How well do first-principles methods describe K6MnTe4 (P63mc)?

Volume: expt.: 39.30 Å³/atom (diffraction) | calculated: r2SCAN+rVV10 38.77 Å³/atom; DFT-r2SCAN 39.86 Å³/atom
Lattice constant c: expt.: 8.387 Å (diffraction) | calculated: DFT-r2SCAN 8.386 Å
Lattice constant a: expt.: 10.911 Å (diffraction) | calculated: DFT-r2SCAN 10.97 Å